Computed values

compound	space group	system	theory	remark	maximum zone-center phonon frequency (no LO-TO splitting) [cm^-1]	observed
cubic Ba₂O₆SbSc	Fm3̄m	+2.25% biaxial strain in the (001) plane, other dimensions held	N12	without LO-TO splitting	707	-
rhombohedral BaCsN₃O₆	R3	-	r²SCAN+D4	without LO-TO splitting	1370	-
rhombohedral tantalum disulfide (TaS₂)	R3̄m	-2.4% biaxial strain in the (0001) plane, other dimensions held	HSE06+D3(BJ)	without LO-TO splitting	417	unstrained TaS2 (2H, P63/mmc): highest zone-centre phonon 404 cm⁻¹ (single crystal, 300 K, Raman spectroscopy)
hexagonal CSi₃	P6̄m2	-	HSE06 hybrid DFT	without LO-TO splitting	791	-
monoclinic CrNb₆	C2/m	-	MACE-MPA-0 (machine-learned potential)	without LO-TO splitting	225	-
monoclinic ordered Cs₀.₅Rb₀.₅H₂As	Pm	-	MACE-MPA-0+D3(BJ) (machine-learned potential)	without LO-TO splitting	2033	-
trigonal Li₂N₂Ti	P3̄m1	-	GGA-PBEsol	without LO-TO splitting	688	-
CaScGe2	Amm2	-	GGA-PBEsol	without LO-TO splitting	253	-
monoclinic STe₂Zr	P2₁/m	on the lattice of TiTe2S	rVV10	without LO-TO splitting	315	-
LiGaSeS	I212121	+1.5% biaxial strain in the (001) plane	r2SCAN meta-GGA	without LO-TO splitting	344	-
tetragonal Al₂GaN₃	P4/nmm	at 20 GPa	GGA-PBEsol	without LO-TO splitting	855	-
cubic InLa₃S	Pm3̄m	-	r2SCAN meta-GGA	without LO-TO splitting	353	-
trigonal Ir₂Sn₂Zn	P3̄m1	on the lattice of MgIr2Sn2	GGA-PBEsol	without LO-TO splitting	198	-
tetragonal tungsten digermanide (WGe₂)	I4/mmm	-1% uniaxial strain along [110]	optB88-vdW	without LO-TO splitting	250	-
rhombohedral P₂ScTi	R3̄m	at 20 GPa	GGA-PBEsol	without LO-TO splitting	463	-
tetragonal Al₂Ga₃N₂Sb₃	I4̄m2	-	PET-MAD-S 1.6 (machine-learned potential)	without LO-TO splitting	468	-